DFT results

formula  symmetry  case  theory  average volume per atom [A^3/atom]  experiment
Zr4Cu3  No. 139  ISPIN = 1  r2SCAN meta-GGA  18.1  -
Sr7Al12ReO24Se2  Cm  -  r2SCAN meta-GGA  17.4  -
Zr2GeSiTe2  No. 115  -  r²SCAN+rVV10  22.6  -
Sc2C  No. 166  ISPIN = 1  r2SCAN meta-GGA  17.7  -
Ba2In2O5  No. 14  -  r2SCAN meta-GGA  22.8  Ba2In2O5 (Ima2): volume = 16.97 Å³/atom (diffraction)
calcium ferrite-type SrIn2O4  -  -  r²SCAN+rVV10  13.2  volume = 13.10 Å³/atom (diffraction)
post-perovskite MgGeO3  -  -  r²SCAN+rVV10  9.0  MgGeO3 (C2/c): volume = 10.88 Å³/atom (293 K, diffraction)
Er5Pt3  No. 193  -  r2SCAN meta-GGA  22.8  -